DFT results

PET-OMAD-S (machine-learned potential) gives hexagonal AlGe4InN2 in P-6m2 a formation energy of 0.24 eV/atom.

MACE-MPA-0 (machine-learned potential) predicts that RhCo3Pt in R3m has a formation energy of 0.06 eV/atom.

GGA-PBE predicts that Ta2WTiSi4 in Pmm2 has a formation energy of -0.26 eV/atom.

PBE+U predicts that monoclinic K2Nb4Ni2O13 in C2/m has a formation energy of -2.63 eV/atom.

DFT-LDA gives cubic FePt in Pm-3m (remark: not the ground state) a formation energy of 0.05 eV/atom. In experiments on FePt (P4/mmm), the formation enthalpy is -46 kJ/mol (high-temperature direct synthesis calorimetry).

r²SCAN gives rhombohedral CoNi6Pt in R-3m (remark: doubtful: it includes the strain energy of another functional's geometry) a formation energy of 0.06 eV/atom.

GGA-PBE predicts that tetragonal Hf2KLaO6 in P4/mmm has a formation energy of -3.22 eV/atom.

PBE+U gives monoclinic Gd2OTe2 in P21/c a formation energy of -2.37 eV/atom.

GGA-PBE predicts that tetragonal H2O4PRb has a formation energy of -1.82 eV/atom. In the lab, H2O4PRb (I-42d) shows a formation enthalpy of -1562.9 kJ/mol (298 K).

MACE-MPA-0 (machine-learned potential) gives RuIrNiSi6 in Imm2 a formation energy of -0.40 eV/atom.

PBEsol+D3(BJ) gives trigonal Ga7InTe8 in P3m1 (remark: doubtful: it includes the strain energy of another functional's geometry) a formation energy of -0.23 eV/atom.

SevenNet-l3i5 (machine-learned potential) predicts that orthorhombic BaO6PbTi2 in Pmm2 has a formation energy of -2.70 eV/atom.

GGA-PBE predicts that GeSiCSn in P3m1 (remark: doubtful: it includes the strain energy of another functional's geometry) has a formation energy of 0.46 eV/atom.

GGA-PBEsol predicts that InCu3O2 in R-3m (remark: doubtful) has a formation energy of -0.40 eV/atom.

PBEsol+D3(BJ) predicts that tetragonal HgMgS2 in P-4m2 has a formation energy of -0.88 eV/atom.

rev-vdW-DF2 predicts that trigonal AlAs2B3N2 in P3m1 has a formation energy of 0.20 eV/atom.

WC gives W3CrO12 in Pmm2 (remark: doubtful: it includes the strain energy of another functional's geometry) a formation energy of -1.99 eV/atom.

r²SCAN predicts that trigonal CdMnS2 in P-3m1 (remark: not the ground state) has a formation energy of -0.85 eV/atom.

PBE+U predicts that hexagonal EuO9Si4 in P-6c2 has a formation energy of -3.26 eV/atom.

PET-MAD-S 1.6 (machine-learned potential) predicts that rhombohedral Mg5Se2Te3 in R3m has a formation energy of -1.22 eV/atom.

GGA-PBE predicts that tetragonal Cd2S3Sn in I4/mmm has a formation energy of -0.47 eV/atom.

DFT-LDA predicts that PdN6H12O4 in C2/m (remark: doubtful: it includes the strain energy of another functional's geometry) has a formation energy of -0.57 eV/atom.

GGA-PBEsol predicts that TiTaCSi in R3m has a formation energy of -0.64 eV/atom.

GGA-PBEsol predicts that tetragonal MoO5Zr in I4mm has a formation energy of -2.49 eV/atom.

optB88-vdW predicts that rhombohedral AgLiNb2O6 in R3 has a formation energy of -2.38 eV/atom.

PW91 predicts that Ga3ScO6 in R3 (remark: doubtful: it includes the strain energy of another functional's geometry) has a formation energy of -2.24 eV/atom.

PET-OMat-S (machine-learned potential) predicts that orthorhombic Co2NiSi6 in Cmcm has a formation energy of -0.44 eV/atom.

r²SCAN predicts that orthorhombic Ge4NbZr in F222 has a formation energy of -0.42 eV/atom.

GGA-PBEsol predicts that orthorhombic SiSr in Cmcm has a formation energy of -0.51 eV/atom. Experiment gives it a formation enthalpy of -103.4 kJ/mol, or -0.5358 eV/atom (powder, 298 K, Knudsen effusion mass spectrometry and weight loss).

DFT-LDA predicts that cubic Na2Te4Zn3 in P-43m has a formation energy of -0.40 eV/atom.

TPSS predicts that triclinic GeHfO8PbSi in P-1 (remark: doubtful: it includes the strain energy of another functional's geometry) has a formation energy of -2.09 eV/atom.

PBE+D3 predicts that cubic GaIn3P4 in P-43m has a formation energy of -0.29 eV/atom.